How well do first-principles methods describe HgCl2 (Pnma)?

Band gap
- calculated, r2SCAN meta-GGA: 3.26 eV
- calculated, GW (G0W0@PBE): 5.11 eV
- calculated, r2SCANh: 4.06 eV
- calculated, DFT-LDA: 2.63 eV
- calculated, DD-r2SCANH with spin-orbit coupling: 5.29 eV
- calculated, RS-DDH: 5.37 eV
- calculated, QSGW, on the r2SCAN+rVV10 structure: 6.08 eV
- calculated, TASK: 4.29 eV
- calculated, LAK: 3.25 eV
- calculated, HSE06 with spin-orbit coupling, on the r2SCAN+rVV10 structure: 4.12 eV
- calculated, HSE06 hybrid DFT: 4.13 eV
- calculated, evGW0@r2SCAN: 5.78 eV
- calculated, r2SCANh, on the r2SCAN+rVV10 structure: 3.96 eV
- calculated, GW (G0W0@PBEsol): 5.11 eV
- measured: 4.45 eV (optical gap, 300 K, optical absorption edge)
- measured: 4.4 eV

Density
- calculated, rev-vdW-DF2: 5.47 g/cm³
- calculated, r2SCAN+D4: 5.53 g/cm³
- calculated, r2SCAN+rVV10: 5.7 g/cm³
- calculated, optB86b-vdW: 5.53 g/cm³
- calculated, HSE06+D3: 5.134 g/cm³
- calculated, r2SCAN meta-GGA: 5.34 g/cm³
- measured: 5.44 g/cm³ (orthorhombic, 298 K)
- measured: 5.6 g/cm³ (orthorhombic, 298 K)
- measured: 5.4 g/cm³ (298 K)
- measured: 5.42 g/cm³ (specific gravity)

Volume
- calculated, PET-MAD (a learned potential that was trained on r2SCAN), at its own relaxed structure and not DFT's: 28.66 Å³/atom
- calculated, r2SCAN meta-GGA: 28.16 Å³/atom
- calculated, r2SCAN-L: 28.22 Å³/atom
- calculated, PET-OMat-S+D3(BJ) (machine-learned potential): 27.78 Å³/atom
- calculated, vdW-DF2: 30.36 Å³/atom
- calculated, optB88-vdW: 27.47 Å³/atom
- calculated, LAK: 28.11 Å³/atom
- calculated, r2SCAN+D4: 27.18 Å³/atom
- calculated, rVV10: 27.04 Å³/atom
- calculated, vdW-DF3-opt2: 26.84 Å³/atom
- calculated, HSE06 hybrid DFT: 31.94 Å³/atom
- calculated, PET-OMat (a learned potential that was trained on PBE), at its own relaxed structure and not DFT's: 33.54 Å³/atom
- calculated, revPBE+D3: 27.49 Å³/atom
- calculated, DFT-LDA: 24.42 Å³/atom
- measured: 27.37 Å³/atom (diffraction)